monoclinic SnGeS₃ (space group P2₁/c, no. 14) was studied in rev-vdW-DF2, where its formation energy from the elements equals -0.43 eV atom⁻¹.
Within LAK, ottemannite Sn2S3 (space group Pnma) is found to have a theoretical Eg (direct) of 1.40 eV.
Within r²SCAN+U, hexagonal Ni₂Mo₃O₈ (space group P6₃mc, no. 186) is found to have a formation energy from the elements of -1.67 eV atom⁻¹.
Within HSE06+D3, 2MC-Sb₅O₇I is found to have a theoretical electronic band gap of 3.55 eV. Experiment gives Sb5O7I (P21/c) an optical gap of 3.3 eV (2MC, single crystal, 298 K, optical absorption edge).
Within vdW-DF3-opt2, cubic SrTiO₃ (remark: the highest polar mode's) is found to have a νTO(Γ) of 533 cm-1.
Ti2Ga (space group P63/mmc) was studied in r²SCAN+D4, where its formation energy from the elements equals -0.47 eV atom⁻¹. Experimentally, Ti2Ga (P63/mmc) has a formation enthalpy of -0.404 eV per atom (give or take 0.015, by high-temperature direct synthesis calorimetry).
plattnerite (PbO₂) was studied in rev-vdW-DF2, where its formation energy from the elements equals -0.91 eV atom⁻¹. When it is measured, the formation enthalpy is -277 kJ/mol (rutile, 298 K).
Within B3LYP, monoclinic CaCuP₂O₇ (space group P2₁/c, no. 14) is found to have a μ_spin(Cu) of 0.77 Bohr magnetons.
Within MS2, monoclinic BiVO₂(SeO₃)₂ (space group P2₁/c, no. 14) is found to have an average volume per atom of 13.9 Å^3/atom. When it is measured, the volume is 13.71 Å³/atom (293 K, diffraction).
Within PBE, corundum-type V2O3 (space group R-3c) is found to have a K0 of 206 GPa. When it is measured, the bulk modulus is 197 GPa (powder, synchrotron X-ray diffraction in helium to 18.9 GPa).
tetragonal CuFeSe₂ (space group P4̄2m, no. 111) was studied in vdW-DF3-opt2, where its μ_spin(Fe) equals 2.63 Bohr magnetons.
danburite (CaSi₂B₂O₈) was studied in HSE06, where its theoretical Eg (direct) equals 7.65 eV.